1. Ga2Se3 (gallium(III) selenide) (I41md, No. 109): HISS calculated HISS band gap 3.17 eV, calculated HISS minimum direct gap minus fundamental gap 0.00 eV [observed: Ga2Se3 (phase not stated): band gap = 1.9 eV]
2. Ag2BeGeO4 (I-4): HISS calculated HISS band gap 3.10 eV, calculated HISS minimum direct gap minus fundamental gap 0.33 eV
3. perovskite strontium germanate: HISS calculated HISS band gap 3.04 eV, calculated HISS minimum direct gap minus fundamental gap 0.70 eV [observed: band gap = 2.8 eV (cubic perovskite)]
4. BeCu2GeS4 (I-4, No. 82): HISS calculated HISS band gap 2.70 eV, calculated HISS minimum direct gap minus fundamental gap 0.19 eV
5. Be2MgSe3 (Cmc21, No. 36): HISS calculated HISS band gap 4.78 eV, calculated HISS minimum direct gap minus fundamental gap 0.07 eV
6. hexagonal YGaO3 (P63cm): HISS calculated HISS band gap 5.63 eV, calculated HISS minimum direct gap minus fundamental gap 0.08 eV
7. Cu3AsS4 (Pmn21, No. 31): HISS calculated HISS band gap 1.39 eV, calculated HISS minimum direct gap minus fundamental gap 0.02 eV [observed: band gap = 1.24 eV]
8. Hg4MgTe5 (I-4m2, No. 119): HISS calculated HISS band gap 0.71 eV, calculated HISS minimum direct gap minus fundamental gap 0.00 eV
9. Sn2BaO3 (Cmcm, No. 63): HISS calculated HISS band gap 2.57 eV, calculated HISS minimum direct gap minus fundamental gap 0.29 eV
10. GaSiS3 (P-31m): HISS calculated HISS band gap 2.60 eV, calculated HISS minimum direct gap minus fundamental gap 0.42 eV
11. Sr3Ga3N5 (P-1): HISS calculated HISS band gap 3.21 eV, calculated HISS minimum direct gap minus fundamental gap 0.00 eV
12. CuGa2AsS2 (I-4m2): HISS calculated HISS band gap 1.62 eV, calculated HISS minimum direct gap minus fundamental gap 0.00 eV